LDA predicts that Bi2Ga2Te5 [P-3m1] has a V/N of 28.6 A^3/atom. HSEsol gives Bi8Ca8LiK7Cl48 [P-3] (non-spin-polarized) a V/N of 31.1 A^3/atom. r²SCAN gives V24MgSr11O72 [Pm] a V/N of 12.4 A^3/atom. r²SCAN predicts that OsMo2B2 [Pnnm] has a V/N of 11.1 A^3/atom. GGA-PBEsol predicts that Rh31Mg32YSi32 [Cm] has a V/N of 15.4 A^3/atom. HSEsol predicts that Mg16OTe8S7 [I-4] has a V/N of 26.0 A^3/atom. r²SCAN gives NaNb3O8 [P21/m] a V/N of 15.8 A^3/atom. In experiments on NaNb3O8 (Pmmn), the volume is 14.05 Å³/atom (diffraction). r2SCAN+rVV10 gives Y4SbS2 [Cmcm] a V/N of 24.5 A^3/atom.